{"compound": "Lu₂MnSe₄ spinel", "method": "r2SCAN", "calculated widest gap near the Fermi level [eV]": 1.159, "calculated gap between filled and empty levels [eV]": 1.159}
{"compound": "NaCuMnSe₂ (sodium copper manganese selenide)", "space_group": "Cm, monoclinic", "method": "HSE06", "calculated widest gap near the Fermi level [eV]": 1.776, "calculated gap between filled and empty levels [eV]": 1.776, "largest spin moment on one atom [μB]": 4.386}
{"compound": "RbCrS2O8", "space_group": "P-3", "system": "Te substituting for S, 1 in 6", "method": "HSE06", "calculated widest gap near the Fermi level [eV]": 4.319, "calculated gap between filled and empty levels [eV]": 4.319, "net spin moment of the cell [μB]": 9, "largest spin moment on one atom [μB]": 2.578}
{"compound": "HfSn2SiO8", "space_group": "Immm", "system": "neutral O vacancy (next to 1 Si), 24-atom cell", "method": "PBEsol", "calculated widest gap near the Fermi level [eV]": 2.018, "calculated gap between filled and empty levels [eV]": 2.018}
{"compound": "CsSbCl6", "space_group": "R-3", "system": "neutral Cl vacancy, 32-atom cell", "method": "GW (G0W0@r2SCAN)", "remark": "doubtful", "calculated widest gap near the Fermi level [eV]": 2.490}
{"compound": "zinc blende SZn", "system": "Rh substituting for Zn (Rh_Zn), dopant: Rh, 12.5%", "method": "HISS", "calculated widest gap near the Fermi level [eV]": 2.169, "calculated gap between filled and empty levels [eV]": 2.169, "net spin moment of the cell [μB]": 3, "largest spin moment on one atom [μB]": 2.001, "observed": "undoped SZn (sphalerite, F-43m): band gap = 3.6 eV (at Γ)"}
{"compound": "zircon-type LaO₄V", "system": "Bi substituting for vanadium (Bi_V), 1-in-6 replacement", "method": "DD-r2SCANH", "calculated widest gap near the Fermi level [eV]": 4.374, "calculated gap between filled and empty levels [eV]": 4.374, "observed": "undoped LaO4V (monoclinic monazite, P21/c): band gap = 3.5 eV (powder)"}
{"compound": "KTaO₃ (potassium tantalum oxide)", "space_group": "C2/m, monoclinic", "system": "Ti substituting for Ta (Ti_Ta) (5-fold site), dopant: Ti, 12.5%", "method": "r2SCAN", "calculated widest gap near the Fermi level [eV]": 3.776, "calculated gap between filled and empty levels [eV]": 0.220, "observed": "undoped KTaO3 (Pm-3m): band gap = 3.4 eV"}